{"compound": "ZrTiO4", "space_group": "P-42_1m", "system": "(100) surface plane, 7.1 Å thick", "method": "DFT (LDA)", "theoretical E_g [eV]": 2.62, "experiment": "bulk ZrTiO4 (alloy, Pbcn): band gap = 3.65 eV (diffuse reflectance at room temperature)"}